With TM, we obtain for In3GaP3As (Pm) a volume of 24.6 A^3/atom.
Calculations on AgAlSSe (I212121) with PET-MAD-S 1.6 (machine-learned potential) yield a volume of 22.8 A^3/atom.
Calculations on NiP2 (nickel diphosphide) (Pnnm, #58) with DFT-PBEsol yield a volume of 13.4 A^3/atom. As measured, NiP2 (C2/c) has a volume of 14.59 Å³/atom (diffraction).
Calculations on TaAu2 (I4/mmm) with DFT (r2SCAN) yield a volume of 17.3 A^3/atom.
Calculations on MgPt6Cu (Fm-3m, #225) with WC yield a volume of 14.7 A^3/atom.
Calculations on TiAu4 (I4/m, #87) (+0.8% biaxial strain in the (110) plane) with DFT (r2SCAN) yield a volume of 17.1 A^3/atom.
Calculations on chalcopyrite CGSe (I-42d, #122) (+1.5% biaxial strain in the (110) plane) with r²SCAN+D3(BJ) yield a volume of 21.9 A^3/atom. Experiment gives unstrained CuGaSe2 (I-42d) a volume of 21.76 Å³/atom (293 K, diffraction).
With SOGGA11, we obtain for Rh2AgGa3 (P4/mmm) (remark: doubtful: it relaxed to a cell whose proportions differ from the given one's by over 8%) a volume of 15.6 A^3/atom.
With DFT (r2SCAN), we obtain for ThCr2Si2-type LaCo2P2 (at 4 GPa) a volume of 15.4 A^3/atom.
Calculations on Ti3AlB4 (Pmmm, #47) with PET-OMAD-S (machine-learned potential) yield a volume of 10.1 A^3/atom.
Calculations on HfGe2TiO8 (Cmmm, #65) with DFT (LDA) yield a volume of 10.2 A^3/atom.
Calculations on Ta2W4Ti (R-3m, #166) with EAM (force field) yield a volume of 16.7 A^3/atom.
With DFT (r2SCAN), we obtain for LaYBi2 (R-3m, #166) a volume of 34.2 A^3/atom.
With DFT-PBEsol, we obtain for Ca2Pt3Au (R-3m, #166) a volume of 18.8 A^3/atom.
Calculations on Cu7AgP4 (P-43m, #215) with DFT (r2SCAN) yield a volume of 14.1 A^3/atom.
Calculations on Al5N3PAs (Imm2, #44) with DFT-PBEsol yield a volume of 14.1 A^3/atom.
With PET-OMat-S (machine-learned potential), we obtain for InTaO4 (indium orthotantalate) (Cmmm, #65) a volume of 12.8 A^3/atom. In the lab, InTaO4 (P2/c) shows a volume of 11.98 Å³/atom (diffraction).
With r²SCAN+rVV10, we obtain for Ta2Cu (I4/mcm, #140) a volume of 15.7 A^3/atom.
Calculations on Ba2NiLi (R3m, #160) with vdW-DF-C09 yield a volume of 31.7 A^3/atom.
With DFT-PBEsol, we obtain for MgCd2SeTe2 (Cm) (at 2 GPa) a volume of 30.4 A^3/atom.
Calculations on MoPt3 (P4/mmm, #123) with DFT-PBEsol yield a volume of 14.9 A^3/atom.
Calculations on Tl2SnPbS3 (Cm, #8) with DFT-PBEsol yield a volume of 26.4 A^3/atom.
Calculations on delafossite YCuO2 (R-3m, #166) (-2% biaxial strain in the (11-20) plane) with WC yield a volume of 14.8 A^3/atom.
With SG4, we obtain for Ru4RhAl5 (P4/m) a volume of 13.2 A^3/atom.
Calculations on Pb6CdSTe6 (R3m, #160) with hybrid DFT (HSE06) yield a volume of 32.3 A^3/atom.
Calculations on InGa2Zn (R-3m, #166) with DFT (r2SCAN) yield a volume of 19.6 A^3/atom.
With DFT (LDA), we obtain for Sc2AsPSe8 (C2, #5) a volume of 23.6 A^3/atom.
Calculations on GaO (gallium(II) oxide) (Imm2, #44) (-1% uniaxial strain along [010]) with GFN1-xTB (tight binding) yield a volume of 16.5 A^3/atom.
Calculations on FeCo2Ga (Fm-3m) (+2.4% biaxial strain in the (001) plane) with DFT (r2SCAN) yield a volume of 11.7 A^3/atom. Experiment gives unstrained FeCo2Ga (Fm-3m) a volume of 11.80 Å³/atom (diffraction).
Calculations on Sr2Ir3Ag (R-3m, #166) with DFT-PBEsol yield a volume of 19.3 A^3/atom.
Calculations on BaSrCa2O2Te2 (P3m1, #156) (+1.2% biaxial strain in the (0001) plane) with DFT (r2SCAN) yield a volume of 30.0 A^3/atom.
With DFT (r2SCAN), we obtain for Ga5P4Sb (Cm, #8) a volume of 21.7 A^3/atom.